First-principles data

[DFT-r2SCAN] In₂B₃N₃P₂ (Cm): electron effective mass = 0.49 m_e
[PBE0] GeC (P63/mmc), at 2 GPa: calculated direct gap Eg,dir = 1.537 eV
[DFT-PBE] TiCoTa (P3m1), fixed TaCoMo cell: mean distance to the closest neighbouring atom = 2.673 Å, average distance from the Ti site to its 8 nearest neighbors = 2.720 Å
[DFT-PBEsol] half-Heusler SnPtTi: atomic volume = 19.4 Å³/atom [observed: volume = 19.48 Å³/atom (diffraction)]
[DFT-PBEsol] NiPtCo₂Fe₂ (P4mm) (remark: doubtful: it includes the strain energy of another functional's geometry): ΔEf = -0.02 eV/atom
[DFT (LDA)] VAlO₃ (R3c) (remark: doubtful): maximum atom-resolved spin moment = 1.462 μ_B
[DFT (LDA)] PtSnS₂Se₂, atomically thin sheet, in-plane uniaxial ε = +0.5%, ⊥ shortest lattice translation (remark: doubtful): electron affinity χ = 4.84 eV
[DFT-PBEsol] MoW₂S₉ (Cmmm), external pressure of 0.5 GPa: atomic volume = 27.1 Å³/atom
[HSE06@PBE] NbTa₃N₄O₄ (Cm), (001)-plane biaxial strain: +3%: calculated bandgap = 3.28 eV
[r2SCAN+rVV10] S (R-3m): calculated bandgap = 0.00 eV [observed: S (Fddd): band gap = 2.65 eV (direct)]
[PET-MAD-S 1.6 (machine-learned potential)] GaAl₅P₆ (P31m): frequency of the lowest Γ-point optical mode (negative values denote imaginary frequencies) = 104.6 cm^-1
[DFT-PBEsol] PbSnGe₂ (Pmm2): calculated bandgap = 0.00 eV